indium iron fluoride InFeF6 (space group P-1), ε_[11-20] = -0.5%, uniaxial | HSE06 | magnetization M 0.00 μ_B/atom
zinc nickel oxide Zn5NiO6 (space group C2/m), shear strain of +3% between the [100] and [010] directions | AM05 | magnetization M 0.17 μ_B/atom
MnNi2Ga (space group P4/mmm), on the lattice of MnIr2Ga | BLYP | magnetization M 1.14 μ_B/atom [lab value: unstrained MnNi2Ga (Fm-3m): saturation moment per atom 1.05 μB]
CoPt3 (space group C2/m), +3.6% biaxial strain in the (001) plane, other dimensions held | HSE12s | magnetization M 0.90 μ_B/atom [lab value: unstrained Co0.25Pt0.75 (Pm-3m): saturation moment per atom 0.61 μB]
FePb2 (space group I4/mcm) | LDA | magnetization M 0.63 μ_B/atom
gadolinium zirconium oxide Gd3ZrO (space group P-4m2), ε_[001] = -3%, uniaxial | LDA+U | magnetization M 0.00 μ_B/atom
intermetallic Zr2VCr (space group R-3m) | HSE06 | magnetization M 0.50 μ_B/atom
intermetallic Ti2Al (space group Cmcm), at the lattice parameters of V2Al | r2SCAN | magnetization M 0.49 μ_B/atom